{"formula": "monoclinic Ba2TiO4", "case": "(010) surface", "xc": "r2SCAN meta-GGA", "ionization potential [eV]": 4.54}
{"formula": "anti-Ruddlesden-Popper Sr4Sb2O", "sg": "I4/mmm", "xc": "r2SCAN+rVV10", "magnetization M [μB/atom]": 0.00}
{"formula": "In8Mo12O47", "sg": "P1", "xc": "r2SCAN meta-GGA", "magnetization M [μB/atom]": 0.03}
{"formula": "La9In3O2", "sg": "P-3m1", "xc": "r2SCAN meta-GGA", "cell volume per atom [A^3/atom]": 28.8}
{"formula": "pyrochlore Lu2V2O7", "sg": "Fd-3m", "xc": "r2SCAN+U", "bulk modulus B0 [GPa]": 219}
{"formula": "lead vanadate fluorapatite (Pb5V3O12F)", "xc": "HSE06 hybrid DFT", "calculated VBM–CBM gap [eV]": 4.05}
{"formula": "Ni9Pt2Sb", "sg": "P4/mmm", "case": "neutral Pt vacancy", "xc": "r2SCAN meta-GGA", "total magnetic moment change ΔM upon vacancy formation [μ_B]": -0.66}
{"formula": "Tl3SbS3", "sg": "R3m", "case": "(10-11) surface", "xc": "r2SCAN meta-GGA", "surface formation energy [J m⁻²]": 0.14}
{"formula": "HoNiSi2", "sg": "Cmcm", "case": "(100) surface, no spin", "xc": "r2SCAN meta-GGA", "electron work function [eV]": 4.23}
{"formula": "Nb3W5", "sg": "Im-3m", "case": "(110) surface", "xc": "RPBE", "RPBE Ead(CO) [eV]": -1.869}
{"formula": "PrSnGe", "sg": "Cmcm", "case": "(111) surface", "xc": "r2SCAN meta-GGA", "molecular N2 adsorption energy (DFT, r2SCAN) [eV]": -0.34}
{"formula": "Sc5SiSe4", "sg": "I4/m", "xc": "r2SCAN+rVV10", "formation energy [eV/atom]": -1.69}
{"formula": "Ba2BiInS5", "sg": "Cmc2_1", "experiment": "optical gap 1.55 eV (powder, 298 K, diffuse reflectance)", "xc": "an optimally tuned hybrid with spin-orbit coupling", "calculated VBM–CBM gap [eV]": 2.38}
{"formula": "chalcopyrite CuBS2", "experiment": "optical gap 3.61 eV (at an unstated temperature, by diffuse reflectance, on a powder)", "xc": "HSE06+D3", "calculated min. direct gap [eV]": 2.65, "D_calc [g/cm³]": 4.20, "E_hull (compound itself excluded from the hull) [meV per atom]": -93}
{"formula": "ordered MoTe1.5Se0.5", "sg": "P3m1", "xc": "r2SCAN meta-GGA", "clamped-ion permittivity ε∞ computed with the r2SCAN functional": 15.11}
{"formula": "Ca2ZnTeO6", "sg": "P21/c", "xc": "a hybrid's calculation of manganese's light (HSE06 ΔSCF on r2SCAN+U's structure, scaled to measurement)", "Eem(Mn²⁺) [eV]": 1.886}